Within DFT-PBE, the (001) tetragonal Mn2As surface (19.0 Å thick) is found to have an electronic density of states near the Fermi level (within about 0.2 eV) of 0.893 states/eV per atom, a spin polarization near EF of -41.68 % and a largest single-site spin moment (m_max) of 3.302 Bohr magnetons.
A neutral vacant silicon site (site 1 of 8) in SiGe (space group P21, no. 4) (Ge-rich case, periodic cell with 32 atoms) was studied in DFT-PBE (remark: doubtful), where its formation energy E_f equals 3.17 eV.
Within DFT-PBEsol, In2AlGaS6 (space group R3, no. 146) is found to have a volume per atom of 19.6 Å³/atom.
RhCoAl2 (space group P4/mmm, no. 123) was studied in SevenNet-l3i5 (machine-learned potential), where its volume per atom equals 12.7 Å³/atom.
The (10-10) surface of MgZnSe2 (space group R-3m) (4.4 Å film) was studied in PBEsol+D3(BJ), where its ionization energy equals 4.57 eV.
Neutral interstitial hydrogen in Sn3SiO8 (space group Cmmm, no. 65) (24 atoms per supercell, pure elements as reference) was studied in DFT-PBEsol (remark: doubtful: it includes the strain energy of another functional's geometry), where its formation energy E_f equals 0.43 eV.
Within MACE-MPA-0 (machine-learned potential), the (001) GdFeO3-type SrRuO3 surface (11.1 Å thick) is found to have a surface energy per unit area of 1.14 J m⁻².
The (10-10) surface of HfTi2N3 (space group P-3m1) (10.7 Å film) was studied in DFT-PBE, where its electronic density of states near the Fermi level (within about 0.2 eV) equals 0.468 states/eV per atom.
Within HSE06@PBE, the (100) ZnSnO3 surface (space group C2/m, no. 12) (18.9 Å thick) is found to have a calculated VBM–CBM gap of 2.29 eV. Experimentally, bulk ZnSnO3 (R-3) has a band gap of 3.7 eV (powder, optical absorption).
In4P3As (space group I212121, no. 24) was studied in r2SCAN+D3(BJ), where its calculated VBM–CBM gap equals 0.61 eV.
Within DFT-r2SCAN, the (010) surface of Ge2ScSbTe5 (space group Cm) (8.9 Å film) is found to have an ionization energy of 4.74 eV.
Ti2Pd3 (space group Cmcm, no. 63) was studied in DFT-PBE, where its electronic density of states near the Fermi level (within about 0.2 eV) equals 0.818 states/eV per atom.
Within rev-vdW-DF2, SnWTe4 (space group P-6m2, no. 187) is found to have an a of 3.611 Å and a unit-cell edge length c of 14.93 Å.
Within PET-OMat-S (machine-learned potential), a sheet of PtPBr (space group P3m1, no. 156) (1 ML) (remark: doubtful: it includes the strain energy of another functional's geometry) is found to have a heat of formation of -0.32 eV per atom.
Within PET-OMat-S (machine-learned potential), ZrFePdSi2 (space group I-4m2) is found to have a bulk modulus K of 166 GPa.
Within PBE+D3(BJ), a neutral vacant sulfur site (site 1 of 4) in Mo3ReS8 (space group Pmm2, no. 25) (24-atom simulation cell) (remark: doubtful) is found to have an electronic density of states near the Fermi level (within about 0.4 eV) of 0.324 states/eV per atom.